Simulation summary

## ThGeS (space group I4/mmm)
PET-MAD-S 1.6 (machine-learned potential) results
remark: without LO-TO splitting
ω_max(Γ): 261 cm⁻¹

## Mg2CdZn2S5 (space group Imm2)
DFT (PBEsol) results
remark: without LO-TO splitting
ω_max(Γ): 391 cm⁻¹

## chalcopyrite copper gallium selenide, under 6 GPa pressure
SevenNet-l3i5 (machine-learned potential) results
remark: without LO-TO splitting
ω_max(Γ): 264 cm⁻¹
measured: CuGaSe2 (chalcopyrite, I-42d) at ambient pressure: highest zone-centre phonon = 273 cm⁻¹ (single crystal, E mode, Raman)

## zinc-blende aluminum arsenide (space group No. 216)
PBE+D3(BJ) results
remark: without LO-TO splitting
ω_max(Γ): 360 cm⁻¹
measured: highest zone-centre phonon = 363 cm⁻¹ (zinc blende, Raman)

## Ga2AlPAs2 (space group No. 119), -1.2% (100) biaxial strain
DFT (PBEsol) results
remark: without LO-TO splitting
ω_max(Γ): 393 cm⁻¹

## Cu2MnSn (space group Ama2)
PET-OMat-S (machine-learned potential) results
remark: not the ground state; without LO-TO splitting
ω_max(Γ): 226 cm⁻¹

## rhombohedral Bi (space group R-3m), -0.5% biaxial strain in the (0001) plane
DFT (PBEsol) results
remark: without LO-TO splitting
ω_max(Γ): 98 cm⁻¹
measured: unstrained Bi (rhombohedral, R-3m): highest zone-centre phonon = 90 cm⁻¹ (single crystal, 300 K, Raman scattering)

## zinc germanium nitride (space group No. 160), in the ZnSiN2 lattice
AM05 results
remark: without LO-TO splitting
ω_max(Γ): 862 cm⁻¹
measured: unstrained ZnGeN2 (Pna21): highest zone-centre phonon = 785.9 cm⁻¹ (single crystal, polarized micro-Raman)